Calculated properties

PBEsol predicts that 4H-barium manganite [No. 194] (biaxially strained by +1.5% in the (112̄0) plane) (remark: not the ground state) has a (112̄0) out-of-plane strain of -0.896 %.

In experiments on unstrained BN (F-43m), the volume is 5.91 Å³/atom (diffraction). LDA gives boron nitride [No. 187] (under uniaxial strain of -3% in the [112̄0] direction) an atomic volume of 8.5 Å³ per atom.

PBE predicts that a sheet of YLuCl6 (+3% biaxial strain in its plane) has a strain-induced change in total energy of 5.782 meV atom⁻¹ and a mean in-plane 2D stress (positive = tensile) of 0.764 N/m.

In experiments on AgCl (Fm-3m), the band gap is 3.29 eV (indirect). GW (G₀W₀@PBE) predicts that rock-salt silver(I) chloride [No. 225] has a theoretical E_gap of 2.18 eV.

As measured, V2O5 (Pmmn) has a formation enthalpy of -1600 kJ/mol (298 K). PBEsol gives V2O5 [I4/mmm] a ΔH_f of -2.17 eV per atom.

PBEsol gives cadmium ferrite [No. 141] (biaxially strained by -2% in the (001) plane) a (001) out-of-plane strain of 2.680 %.

PW91 gives PbSnTe₂ [No. 123] a G_VRH of 26.17 GPa, a Young's modulus (Voigt–Reuss–Hill average) of 64.71 GPa, an elastic stiffness constant C11 of 74.34 GPa, an elastic stiffness constant C12 of 43.47 GPa, an elastic stiffness constant C13 of 4.92 GPa and an elastic stiffness constant C33 of 113.1 GPa.

PBE gives YAl₅N₆ [No. 155] (lattice fixed to that of ScAl₅N₆) a lowest Γ-point phonon frequency excluding acoustic modes (imaginary reported as negative) of 122.2 cm⁻¹, a mean electronic dielectric constant ε_∞ of 5.263, a n_avg (long-wavelength limit, mean over directions) of 2.294 and an extraordinary minus ordinary refractive index of 0.125.